When Mn3Pt (Pm-3m) is calculated with LAK (remark: not the ground state; doubtful), the mean atomic volume is 16.1 A^3/atom. Measurements on it find a volume of 14.08 Å³/atom (diffraction).

When BiBa4Sb (I4mm) is calculated with AM05, the mean atomic volume is 42.4 A^3/atom.